lanarkite-type lead oxymolybdate by PBE0-1/3 => calculated widest band gap in the vicinity of the Fermi level 5.357 eV, calculated HOMO-LUMO gap 5.357 eV; vs lab value: band gap = 4.25 eV (single crystal, optical absorption edge)
YPt2Al3 (P-3m1), neutral interstitial N atom (N_i), 54-atom cell, μ_i = μ_i(pure element) by r2SCAN => defect formation enthalpy ΔH_f -1.29 eV
YFe6Si6 (P6/mmm), Ga substitutional on Si (Ga_Si) (site 2 of 3), sublattice concentration 1/18 by PET-OMat-S (machine-learned potential) => substitutional energy 0.44 eV
MoAl5 (R-3c) by r2SCAN => a 4.901 angstrom, length of lattice vector c 26.23 angstrom; vs lab value: a = 4.951, c = 26.23 Å (diffraction)
CrNi6Sb (P4/mmm) by PBEsol+DMFT => largest local d moment surviving at long times in the paramagnet 2.821 μB, max. d-shell μ_inst 3.266 μB
Ta3B2As (P63/mmc), neutral interstitial Ta (Ta_i), 36-atom cell, μ_i = μ_i(pure element) by PET-OMat-S (machine-learned potential) => defect formation enthalpy ΔH_f 6.34 eV
Ti2TaSn (P4/mmm), (110) surface, 4.8 Å film by r2SCAN => mean density of states in a window of roughly ±0.2 eV centred on E_F 1.387 states/eV per atom
KTaO3 (Pm-3m), S substituting for O, 1 in 24 by HSE06 (remark: doubtful: it includes the strain energy of another functional's geometry) => substitutional energy 4.58 eV